Simulation summary

NaMg₂BiSe in P2₁/c, (100) facet
functional: r2SCAN+rVV10
E_vac − E_VBM: 3.38 eV

potassium cuprate(III) in Pmmm, (010) facet
functional: r2SCAN+U
E_vac − E_VBM: 3.16 eV

ilmenite-type calcium tin oxide, (0001) facet
functional: r2SCAN meta-GGA
E_vac − E_VBM: 4.40 eV
experiment: CaSnO3 (Pnma): ionisation energy 8.207 eV (film, 17 nm, in situ UPS)

CdSb₂ in Pna2₁, (100) facet
functional: r2SCAN meta-GGA
E_vac − E_VBM: 4.58 eV

RbKAuSb in Pmmn, (010) facet
functional: r2SCAN+rVV10
E_vac − E_VBM: 1.94 eV

Li₅Ni₄AlTi₂O₁₂ in C2, (101) facet
functional: r2SCAN meta-GGA
E_vac − E_VBM: 4.93 eV

Ge₁₃Se₃ in Pmma, (001) facet
functional: r2SCAN meta-GGA
E_vac − E_VBM: 4.58 eV

γ-MnS in P63mc, (10-10) surface
functional: r2SCAN+rVV10
E_vac − E_VBM: 5.94 eV